First-principles data

Crystal; Space group; System; experiment; Theory; Remark; Result
Mg4Zn3O7; R3m; -; -; PBE; -; "lattice constant a 3.033 Å; lattice constant c 51.91 Å"
intermetallic Ag2PdSn; P21/m, No. 11; -; -; PBEsol; -; volume 17.2 Å³ per atom
TiCs2BrCl5; I4mm, No. 107; -; -; optB88-vdW; doubtful; electron effective mass 2.74 electron masses
ordered Ge0.75Sn0.25; P-4m2, No. 115; Al_Ge defect (next to 4 Ge), dopant: Al, 16.7%; -; LDA (VWN); -; density of states within about 0.4 eV of the Fermi level 0.345 states/eV per atom
FeRh2Sb; I4/mmm; -; FeRh2Sb (phase not stated): saturation moment per atom = 0.7 μB (77 K, in 7 kOe); revPBE; -; magnetic moment 0.85 μB per atom
scandium aluminum oxide (Sc3AlO6); R3, No. 146; -; -; PBEsol; -; "density 3.987 g/cm³; mean distance to the nearest neighbour 1.972 Å; lattice constant a 5.193 Å; lattice constant c 13.79 Å; mean distance from Sc to its 6 nearest neighbours 2.120 Å"
InBP2; R3m, No. 160; Si_In defect, on 1 of 7 sublattice sites; -; PET-OMat-S (machine-learned potential); -; substitution energy -0.92 eV
ordered In0.25Ga0.25Al0.5N; P3m1, No. 156; (11-20)-oriented surface, t_film = 8.1 Å; -; HSE06@PBE; -; calculated band gap 2.41 eV
ordered In0.5Ga0.5N; P3m1, No. 156; C_N defect (site 2 of 6), on 1 of 18 sublattice sites; -; AM05; doubtful: it includes the strain energy of another functional's geometry; substitution energy 3.52 eV
hexagonal-diamond Ge; P63/mmc; (10-11) surface, 7.7 Å film, hydrogen-capped; -; PBEsol; -; calculated smallest direct gap 0.913 eV
Cs2H6SnO6; R-3, No. 148; -; -; PBE; -; "elastic constant C44 6.30 GPa; highest zone-centre vibration of the computed cell 3544 cm⁻¹; Poisson's ratio (Hill average) 0.388; longitudinal speed of sound in a polycrystal 2.560 km/s; transverse speed of sound in a polycrystal 1.096 km/s; elastic Debye temperature 154.4 K"
intermetallic PdGa5; I4/mcm, No. 140; -; a = 6.435, c = 9.987 Å (powder XRD); r2SCAN; -; "lattice constant a 6.428 Å; lattice constant c 9.918 Å"